DFT results

Crystal, Space group, Case, lab value, Functional, Remark, Result
zincblende BeO, -, -, "BeO (P63mc): shear modulus 162 GPa; BeO (hexagonal, P63mc): Young's modulus 380 GPa", GGA-PBEsol, -, G_Hill 153.5 GPa; VRH-averaged elastic modulus E 372.7 GPa; elastic stiffness c11 343.0 GPa; elastic stiffness c12 154.2 GPa; elastic stiffness c44 212.6 GPa
GaMn3P, "Pm-3m, No. 221", -, -, SevenNet-l3i5 (machine-learned potential), not the ground state, G_Hill 19.24 GPa; VRH-averaged elastic modulus E 49.58 GPa; elastic stiffness c11 119.2 GPa; elastic stiffness c12 -0.96 GPa; elastic stiffness c44 6.72 GPa
AlO6Y3, "R3, No. 146", -, -, SevenNet-0 (machine-learned potential), -, G_Hill 64.85 GPa; VRH-averaged elastic modulus E 168.7 GPa; elastic stiffness c11 268.8 GPa; elastic stiffness c12 134.1 GPa; elastic stiffness c13 87.38 GPa; elastic stiffness c33 168.7 GPa
BeHgS2, "P3m1, No. 156", -, -, PET-OMat-S (machine-learned potential), -, G_Hill 28.93 GPa; VRH-averaged elastic modulus E 75.23 GPa; elastic stiffness c11 84.78 GPa; elastic stiffness c12 40.74 GPa; elastic stiffness c13 43.35 GPa; elastic stiffness c33 165.2 GPa
Hf4ZrN5, I4/mmm, -, -, PET-MAD-S 1.6 (machine-learned potential), -, G_Hill 131.8 GPa; VRH-averaged elastic modulus E 330.9 GPa; elastic stiffness c11 389.2 GPa; elastic stiffness c12 205.1 GPa; elastic stiffness c13 82.69 GPa; elastic stiffness c33 510.0 GPa
Ge3N4, "I-43d, No. 220", -, Ge3N4 (Fd-3m): shear modulus 188 GPa (laser ultrasonics), PET-MAD-S 1.6 (machine-learned potential), -, G_Hill 110.3 GPa; VRH-averaged elastic modulus E 280.6 GPa; elastic stiffness c11 288.4 GPa; elastic stiffness c12 164.2 GPa; elastic stiffness c44 161.9 GPa; isotropic Poisson ratio (VRH) 0.273
cubic F3MnRb, -, -, "shear modulus 34 GPa (cubic perovskite), C11 117 GPa (single crystal, 298 K, adiabatic), C12 42.1 GPa (single crystal, 298 K, adiabatic), C44 31.93 GPa (300 K, continuous-wave ultrasonic transmission)", GGA-PBE, not the ground state, G_Hill 27.64 GPa; VRH-averaged elastic modulus E 72.04 GPa; elastic stiffness c11 99.76 GPa; elastic stiffness c12 41.56 GPa; elastic stiffness c44 26.71 GPa; maximum local spin moment 4.228 μB
cubic AlKO2, -, -, -, PET-OMat-S (machine-learned potential), -, G_Hill 38.01 GPa; VRH-averaged elastic modulus E 100.2 GPa; elastic stiffness c11 111.7 GPa; elastic stiffness c12 82.29 GPa; elastic stiffness c44 70.32 GPa; isotropic Poisson ratio (VRH) 0.319
ordered Ti2Mg0.5Zn0.5S4, "F-43m, No. 216", -, -, MACE-MPA-0 (machine-learned potential), -, G_Hill 27.54 GPa; VRH-averaged elastic modulus E 74.62 GPa; elastic stiffness c11 110.9 GPa; elastic stiffness c12 72.83 GPa; elastic stiffness c44 35.30 GPa; isotropic Poisson ratio (VRH) 0.355
ordered In0.2Ga0.4Al0.4N, "Cm, No. 8", -, -, PET-MAD-S 1.6+D3(BJ) (machine-learned potential), -, G_Hill 105.4 GPa; VRH-averaged elastic modulus E 266.8 GPa; isotropic Poisson ratio (VRH) 0.266; empirically predicted hardness H_V 15.91 GPa; polycrystalline longitudinal elastic wave velocity v_l 7.814 km s⁻¹; polycrystalline shear wave velocity 4.413 km s⁻¹
As2B5Sb3, "R3m, No. 160", -, -, PET-OMat-S (machine-learned potential), -, G_Hill 88.76 GPa; VRH-averaged elastic modulus E 208.2 GPa; elastic stiffness c11 229.3 GPa; elastic stiffness c12 47.88 GPa; elastic stiffness c13 37.48 GPa; elastic stiffness c33 251.6 GPa
CaMgGe, F-43m, -, -, SevenNet-l3i5 (machine-learned potential), -, G_Hill 26.94 GPa; VRH-averaged elastic modulus E 68.07 GPa; elastic stiffness c11 88.34 GPa; elastic stiffness c12 27.74 GPa; elastic stiffness c44 24.90 GPa; isotropic Poisson ratio (VRH) 0.263
CrO6Te, "Pm, No. 6", -, -, PET-OMAD-S+D3(BJ) (machine-learned potential), -, G_Hill 19.54 GPa; VRH-averaged elastic modulus E 50.27 GPa; isotropic Poisson ratio (VRH) 0.286
NbC, P-6m2, on the lattice of NbN, "unstrained NbC (B1, Fm-3m): shear modulus 188 GPa (300 K); unstrained NbC (Fm-3m): Young's modulus 580 GPa", PET-OMAD-S (machine-learned potential), -, G_Hill 132.8 GPa; VRH-averaged elastic modulus E 351.9 GPa; elastic stiffness c11 515.1 GPa; elastic stiffness c12 224.7 GPa; elastic stiffness c13 214.9 GPa; elastic stiffness c33 705.4 GPa
Cd3PbSeTe4Zn, "C222, No. 21", -, -, PET-OMat-S (machine-learned potential), -, G_Hill 7.47 GPa; VRH-averaged elastic modulus E 20.89 GPa; isotropic Poisson ratio (VRH) 0.398; polycrystalline longitudinal elastic wave velocity v_l 2.814 km s⁻¹; polycrystalline shear wave velocity 1.160 km s⁻¹; Θ_D (elastic) 118.5 K
ordered Hg0.5Zn0.5S, "P6_3mc, No. 186", -, -, r²SCAN, -, G_Hill 22.35 GPa; VRH-averaged elastic modulus E 60.23 GPa; elastic stiffness c11 90.68 GPa; elastic stiffness c12 50.31 GPa; elastic stiffness c13 47.85 GPa
O6RuSr2Zr, "P4/mmm, No. 123", -, -, SevenNet-0 (machine-learned potential), -, G_Hill 67.03 GPa; VRH-averaged elastic modulus E 175.6 GPa; elastic stiffness c11 246.9 GPa; elastic stiffness c12 133.4 GPa; elastic stiffness c13 92.47 GPa; elastic stiffness c33 257.1 GPa
Au3CsIN, "P3m1, No. 156", -, -, PET-OMAD-S (machine-learned potential), -, G_Hill 6.04 GPa; VRH-averaged elastic modulus E 16.01 GPa; elastic stiffness c11 42.02 GPa; elastic stiffness c12 32.34 GPa; elastic stiffness c13 6.24 GPa; elastic stiffness c33 10.72 GPa
ordered Sc0.25Ga0.25Al0.5N, "P3m1, No. 156", -, -, PET-OMat-S (machine-learned potential), -, G_Hill 85.30 GPa; VRH-averaged elastic modulus E 218.7 GPa; elastic stiffness c11 303.1 GPa; elastic stiffness c12 113.8 GPa; elastic stiffness c13 90.14 GPa; elastic stiffness c33 312.0 GPa
BInNP, "P3m1, No. 156", -, -, r²SCAN, -, G_Hill 80.40 GPa; VRH-averaged elastic modulus E 201.9 GPa; elastic stiffness c11 256.5 GPa; elastic stiffness c12 69.12 GPa; elastic stiffness c13 54.97 GPa; elastic stiffness c33 381.9 GPa
SrTi3O6, P4/mmm, -, -, MACE-MPA-0 (machine-learned potential), -, G_Hill 26.64 GPa; VRH-averaged elastic modulus E 76.13 GPa; elastic stiffness c11 292.8 GPa; elastic stiffness c12 147.8 GPa; elastic stiffness c13 105.5 GPa; elastic stiffness c33 303.7 GPa
rhombohedral BaO3Ti, "R3m, No. 160", -, "BaO3Ti (P4mm): Young's modulus 113 GPa (piezoelectric ceramic), Poisson's ratio 0.3 (ceramic, approximate value), longitudinal speed of sound 5.47 km/s (thickness mode of piezoelectric plate); BaO3Ti (tetragonal, P4mm): shear modulus 67 GPa (polycrystal, 293 K)", GGA-PBEsol, -, G_Hill 59.79 GPa; VRH-averaged elastic modulus E 154.4 GPa; energy relative to the Amm2 phase -0.27 meV per atom; isotropic Poisson ratio (VRH) 0.291; polycrystalline longitudinal elastic wave velocity v_l 5.768 km s⁻¹
ordered AlP0.5As0.5, "R3m, No. 160", -, -, PET-MAD-S 1.6 (machine-learned potential), -, G_Hill 43.33 GPa; VRH-averaged elastic modulus E 108.5 GPa; elastic stiffness c11 139.0 GPa; elastic stiffness c12 44.15 GPa; elastic stiffness c13 34.95 GPa; elastic stiffness c33 149.5 GPa
Al2AsBi2In, "Cm, No. 8", -, -, GGA-PBE, -, G_Hill 22.43 GPa; VRH-averaged elastic modulus E 57.07 GPa; isotropic Poisson ratio (VRH) 0.272; polycrystalline longitudinal elastic wave velocity v_l 3.519 km s⁻¹; polycrystalline shear wave velocity 1.968 km s⁻¹; Θ_D (elastic) 206.3 K
ordered Mg0.375Cd0.625O, "Pm, No. 6", -, -, SevenNet-0 (machine-learned potential), -, G_Hill 26.31 GPa; VRH-averaged elastic modulus E 72.45 GPa; isotropic Poisson ratio (VRH) 0.377; polycrystalline longitudinal elastic wave velocity v_l 5.038 km s⁻¹; polycrystalline shear wave velocity 2.238 km s⁻¹; Θ_D (elastic) 304.4 K
ordered Ga0.5Al0.5As0.5Sb0.5, "P3m1, No. 156", -, -, PET-OMAD-S (machine-learned potential), -, G_Hill 28.57 GPa; VRH-averaged elastic modulus E 72.91 GPa; elastic stiffness c11 91.71 GPa; elastic stiffness c12 36.94 GPa; elastic stiffness c13 28.55 GPa; elastic stiffness c33 118.1 GPa
PtS4Zr, "P-1, No. 2", -, -, PET-OMAD-S+D3(BJ) (machine-learned potential), -, G_Hill 21.48 GPa; VRH-averaged elastic modulus E 55.80 GPa; highest phonon frequency at q = 0 for the cell used in the calculation 375.7 cm⁻¹; total-energy difference E − E(ordered P2/m) -26.62 meV per atom; isotropic Poisson ratio (VRH) 0.299
CuPr2S4, "I4/mmm, No. 139", -, -, SevenNet-0 (machine-learned potential), -, G_Hill 25.18 GPa; VRH-averaged elastic modulus E 69.24 GPa; elastic stiffness c11 168.0 GPa; elastic stiffness c12 52.66 GPa; elastic stiffness c13 59.35 GPa; elastic stiffness c33 153.0 GPa
In4Al4As3Sb5, Pmm2, -, -, PET-OMat-S (machine-learned potential), -, G_Hill 25.12 GPa; VRH-averaged elastic modulus E 63.99 GPa; isotropic Poisson ratio (VRH) 0.274; empirically predicted hardness H_V 3.793 GPa; polycrystalline longitudinal elastic wave velocity v_l 4.113 km s⁻¹; polycrystalline shear wave velocity 2.296 km s⁻¹
ordered Hf0.5Ti0.5Sb0.5P0.5, "P-6m2, No. 187", P3m1 atomic arrangement with 5% mixed pairs, -, SevenNet-l3i5 (machine-learned potential), -, G_Hill 45.78 GPa; VRH-averaged elastic modulus E 121.4 GPa; highest phonon frequency at q = 0 for the cell used in the calculation 385.5 cm⁻¹; total-energy difference E − E(ordered P63mc) 1.390 meV per atom
Al3As2P, "I-4m2, No. 119", -, -, MACE-MPA-0 (machine-learned potential), -, G_Hill 37.79 GPa; VRH-averaged elastic modulus E 99.16 GPa; elastic stiffness c11 148.0 GPa; elastic stiffness c12 45.45 GPa; elastic stiffness c13 72.27 GPa; elastic stiffness c33 115.2 GPa
GeSi11, "C2, No. 5", -, -, Tersoff (force field), -, G_Hill 52.54 GPa; VRH-averaged elastic modulus E 133.3 GPa; isotropic Poisson ratio (VRH) 0.268; empirically predicted hardness H_V 7.934 GPa; polycrystalline longitudinal elastic wave velocity v_l 7.972 km s⁻¹; polycrystalline shear wave velocity 4.487 km s⁻¹